Simulation summary

| Formula | Space group | Functional | Remark | ΔHf [eV atom⁻¹] | lab value |
|---|---|---|---|---|---|
| ScHfAg | Pnma | LDA | doubtful: it includes the strain energy of another functional's geometry | -0.12 | - |
| Cs₄IrO₄ | C2/m, no. 12 | PBEsol | - | -1.22 | - |
| In₂AlAs₃ | C2, no. 5 | r2SCAN | - | -0.46 | - |
| Hf₃ZrTi₄Ge₄ | Amm2, no. 38 | PET-OMat-S (machine-learned potential) | - | -0.69 | - |
| La₂AlGaO₆ | P2₁/c, no. 14 | PBEsol | - | -3.08 | - |
| Ru₂IrRhCo₅Pt | Cm, no. 8 | r2SCAN | doubtful: it includes the strain energy of another functional's geometry | 0.11 | - |
| SrCaCr₂O₈ | I-4m2, no. 119 | PBEsol | - | -2.43 | - |
| C54 TiSi2 | Fddd | OFR2 | doubtful: it includes the strain energy of another functional's geometry | -0.52 | formation enthalpy -170 kJ/mol (give or take 0.029, by high-temperature calorimetry) |